crystal	space group	system	experiment	theory	remark	result
KLaO$_2$	No. 166	-	volume = 18.49 Å³/atom (diffraction)	r²SCAN	-	average volume per atom 19 Å^3/atom
InTaSe$_2$	No. 187	-	-	r²SCAN	-	formation energy -0.7 eV per atom
Dy$_2$CuP$_2$	No. 194	-	-	PBEsol, at 300 K with vibrations	-	PBEsol volume at 300 K including vibrational effects 18.86 Å^3/atom
Zn$_2$GeSiSb$_4$	No. 82	-	-	r²SCAN+rVV10	-	calculated density 5.41 g cm⁻³; ΔE vs. competing phases 28 meV/atom; cohesive energy of the solid 2.94 eV per atom
AlRhO$_3$	No. 194	-	-	r²SCAN, of the electrons alone	-	n 2.411; optical birefringence 0.540
MnI2	P-3m1	-	-	r²SCAN+rVV10	-	average volume per atom 33 Å^3/atom
defect chalcopyrite zinc thiogallate	-	-	-	HSE06	-	calculated VBM–CBM gap 3.6 eV
Li$_{16}$Nd$_5$S$_4$Cl$_{23}$	No. 216	-	-	r²SCAN+rVV10	4f moments left out	net magnetic moment μ 0.0 μB per atom
ScVC2	R-3m	-	-	r²SCAN	-	formation energy -0.6 eV per atom
Ba$_3$AgO$_4$F	No. 12	-	-	r²SCAN+rVV10	-	average volume per atom 19 Å^3/atom
LiSrBi	No. 129	-	-	PBEsol, at 300 K with vibrations	-	PBEsol volume at 300 K including vibrational effects 29.06 Å^3/atom
LaSbF$_6$	No. 38	-	-	r²SCAN+rVV10	-	net magnetic moment μ 0.0 μB per atom
Zn$_2$GaSbO$_6$	No. 146	-	-	r²SCAN	-	high-frequency dielectric constant ε$_∞$ (r2SCAN) 4.26
KNaPdTe2	Cmc21	-	-	DD-r²SCANH with spin-orbit coupling	-	DD-r2SCANH minimum direct gap minus fundamental gap 0.46 eV
Sb$_2$Si$_2$O$_7$	No. 164	-	-	r²SCAN+rVV10	-	average volume per atom 17 Å^3/atom
sulvanite-type copper tantalum selenide	-	-	-	r²SCAN+rVV10	-	min. optical phonon freq. (Γ point) 74 1/cm; highest vibrational frequency 285 1/cm
Zr$_2$Os	No. 164	-	-	r²SCAN	-	maximum local magnetic moment 0.81 μ_B; magnetic polarization J 0.20 T; Fermi-level spin polarization magnitude 1 %; energy change from FM to the most stable non-FM ordering 17.7 meV per magnetic atom
PdAs	Fm-3m	-	-	PBEsol	-	net magnetic moment μ 0.0 μB per atom
RhO(OH)	Pmn21	-	-	optB86b-vdW	-	calculated E$_g$^dir 1.33 eV
SbBr$_2$	No. 125	-	-	r²SCAN+D4	-	formation energy -0.5 eV per atom
KGa2I2Br5	P1	-	-	r²SCAN+rVV10	-	calculated VBM–CBM gap 3.4 eV
Cs$_2$SCl$_5$	No. 123	gap: G0W0, wavelength: 589, thickness: 500	-	an independent-particle absorption spectrum (r²SCAN+rVV10, shifted to G0W0's gap)	-	calculated optical absorption edge minus bandgap 0.31 eV; refractive index at 589 nm 2.28; Δn(589 nm) 0.729
K$_3$MoN$_3$	No. 12	-	-	r²SCAN	-	formation energy -0.5 eV per atom
NaBaBi	P-62m	temperature: 300	-	Boltzmann equation in PET-MAD, on a structure that the potential relaxed and DFT didn't	-	direction-averaged lattice thermal conductivity at 300 K from the phonon BTE with a machine-learning interatomic potential 1.61 W/(m K); largest principal value of the lattice thermal conductivity tensor at 300 K (machine learning interatomic potential, phonon BTE) 2.04 W/(m K); phonon thermal conductivity κ$_{ph}$ in the direction where it is lowest, from the Boltzmann equation with an ML potential at 300 K 1.39 W/(m K); max/min LTC anisotropy at 300 K (MLIP-BTE) 1.47; MLIP-BTE average κ$_{lat}$ at 300 K with no isotope scattering 1.61 W/(m K); phonon ⟨Γ/ω⟩ at 300 K (MLIP, BTE) 1.7 %
ZnThTeO$_6$	No. 149	-	-	r²SCAN with spin-orbit coupling	-	valley splitting at the valence band maximum (r2SCAN) 74 meV
RbCu$_4$PoS$_2$	No. 123	-	-	phonons alone in PBEsol, at 300 K	-	electronic mean free path ℓ at T = 300 K 9.6 nm
NaSi$_2$N$_3$	No. 36	-	-	r²SCAN	-	low-frequency dielectric constant 8
BaMg$_2$N$_2$	No. 164	-	-	an optimally tuned hybrid (PBE-based, with a spin-orbit correction)	-	calculated difference between the minimum direct gap and the fundamental gap with the optimally tuned hybrid functional 0.34 eV
Ca$_2$PI	No. 166	-	-	the Wannier-Mott model (on r²SCAN's masses and permittivity)	-	exciton Bohr radius (Wannier-Mott model) 8.2 angstrom; exciton binding energy in the hydrogenic Wannier model 0.163 eV
NaHfF$_5$	No. 148	-	-	r²SCAN	-	calculated VBM–CBM gap 7.2 eV
Nb2Si	I4/mcm	-	-	isotropic Eliashberg theory in PBEsol	-	superconducting transition temperature from isotropic Eliashberg theory 0.2 K
AgNbSiO$_5$	No. 9	-	-	DD-r²SCANH with spin-orbit coupling	-	calculated VBM–CBM gap 4.7 eV